Calculated properties

## monoclinic CuO
r²SCAN+U results
remark: with HSE06's ε∞
highest phonon at Γ with LO-TO splitting: 667 cm⁻¹

## Ba2SmInSe5 (Cmc21)
rVV10 results
volume: 31.2 Å³/atom
measured: volume 29.67 Å³/atom (153 K, diffraction)

## monoclinic Nd2O7Ti2 (P21, no. 4)
PBE0 results
lattice constant a: 7.643 Å
lattice constant b: 5.475 Å
lattice constant c: 13.105 Å
cell angle β: 98.45 degrees
measured: a = 7.675, b = 5.466, c = 13.005 Å (monoclinic layered perovskite, ceramic, X-ray diffraction, on the paper's own axes)

## Cr2HgS4 (Fd-3m, no. 227)
LAK results
energy of formation: -0.82 eV/atom

## zinc-blende AlSb
r²SCANh results
elastic constant C33: 88.8 GPa
elastic constant C44: 42.8 GPa
elastic constant C66: 42.8 GPa
measured: C44 41.6 GPa (cubic ZnS structure)

## chalcopyrite ZnGeAs2 (I-42d)
r²SCAN+D3 results
lattice constant a: 5.643 Å
lattice constant c: 11.138 Å
measured: a = 5.671, c = 11.153 Å (chalcopyrite, 298 K)

## Mo3Ni2O8 (P63mc, no. 186)
LAK results
energy of formation: -1.94 eV/atom

## BiNbO4 (Pnna, no. 52)
HSEsol results
volume: 13.5 Å³/atom
measured: volume 13.83 Å³/atom (diffraction)

## monoclinic NiP2 (C2/c, no. 15)
r²SCANh results
lattice constant a: 6.466 Å
lattice constant b: 5.560 Å
lattice constant c: 5.586 Å
cell angle β: 119.02 degrees
measured: a = 6.374, b = 5.616, c = 5.629 Å (single crystal, 100 K, single-crystal X-ray diffraction, on the paper's own axes)

## A15 SnV3
RPBE results
lattice constant a: 5.000 Å
measured: a = 4.94 Å (cubic)

## trirutile-type MgO6Ta2
RPBE results
energy of formation: -2.70 eV/atom

## Cu6Sn5 (C2/c)
BLYP results
lattice constant a: 11.413 Å
lattice constant b: 7.582 Å
lattice constant c: 10.250 Å
cell angle β: 98.55 degrees
measured: a = 11.022, b = 7.282, c = 9.827 Å (on the paper's own axes)

## h-LuMnO3 (P63cm, no. 185)
r²SCAN+rVV10 results
bulk modulus: 182 GPa

## corundum-type Mg4O9Ta2
PBEsol results
volume: 10.8 Å³/atom
measured: volume 10.82 Å³/atom (diffraction)

## LiO8W2Yb (P2/c, no. 13)
HSEsol results
lattice constant a: 4.923 Å
lattice constant b: 5.817 Å
lattice constant c: 10.774 Å
cell angle β: 114.64 degrees

## chalcopyrite ZnSiP2 (I-42d)
r2SCAN results
isotropic shear modulus: 60.3 GPa
isotropic Young's modulus: 149 GPa
isotropic Poisson's ratio: 0.235
elastic constant C11: 150 GPa
elastic constant C12: 62.1 GPa
elastic constant C13: 68.1 GPa